In experiments on unstrained TiGe2 (Fddd), the volume is 15.97 Å³/atom (diffraction). PBEsol predicts that C54 titanium digermanide (+2% [100] uniaxial strain) has a cell volume per atom of 15.7 Å3/atom.

PET-OMat-S (machine-learned potential) predicts that cubic TiIrCu4 (F-43m, cubic) ((001) biaxial strain, ε = -1.2%) has a ΔE vs. the undeformed cell of 3.520 meV atom⁻¹ and an average in-plane stress (tensile positive) of -3.755 GPa.

PBEsol predicts that Na2CoF2Cl2 (C2/m) (spins 90° spiral) (remark: doubtful: the cells may be in different spin or electronic states, so their differences needn't come from the stated change) has an E − E(parallel-spin start) of -41.61 meV per Co atom.

PBEsol predicts that tetragonal CrMnPt6 (P4/mmm, tetragonal) ((110) biaxial strain, ε = +1%) has a density of states within about 0.2 eV of the Fermi energy of 1.151 states/eV per atom, a spin polarization near the Fermi level of 50.04 %, a largest local magnetic moment (spin contribution) of 3.734 μB and an average in-plane stress (tensile positive) of 4.316 GPa.

RS-DDH gives TlNO2 (P3121) (+1.2% biaxial strain in the (0001) plane) a computed lowest direct band-gap energy E_dir of 3.956 eV.

MS2 gives trigonal NaCaSbCl6 (P312, trigonal) a computed lowest direct band-gap energy E_dir of 3.579 eV.

r2SCAN predicts that tetragonal Ba3Bi2O7 (I4/mmm, tetragonal) ((001) biaxial strain, ε = +1%) has a density of states within about 0.4 eV of the Fermi energy of 0.135 states/eV per atom, a ΔE vs. the undeformed cell of 2.017 meV atom⁻¹ and an average in-plane stress (tensile positive) of 1.914 GPa.

optB88-vdW predicts that C7H10NO5P (P-1) has a CBM effective mass of 3.01 m₀.

When TaP (I41md) is measured, the bulk modulus is 225 GPa (synchrotron XRD in a diamond anvil cell). LDA predicts that TaP (I41md) has a K0 of 228 GPa.

HSE06 predicts that trigonal InAl5As3P3 (P3m1, trigonal) (3 GPa) has a volume change of -3.464 %.

r2SCAN gives VPt3 (Pm-3m) (at 3 GPa) a computed band gap of 0.00 eV.

PBEsol predicts that orthorhombic Lu2SSe2 (Immm, orthorhombic) (under uniaxial strain of +2% in the [001] direction, other dimensions fixed) has a harmonic average of the effective mass of holes over crystal directions of 0.330 m₀, a ΔE vs. the undeformed cell of 1.660 meV atom⁻¹ and a uniaxial stress σ (positive in tension) of 1.166 GPa.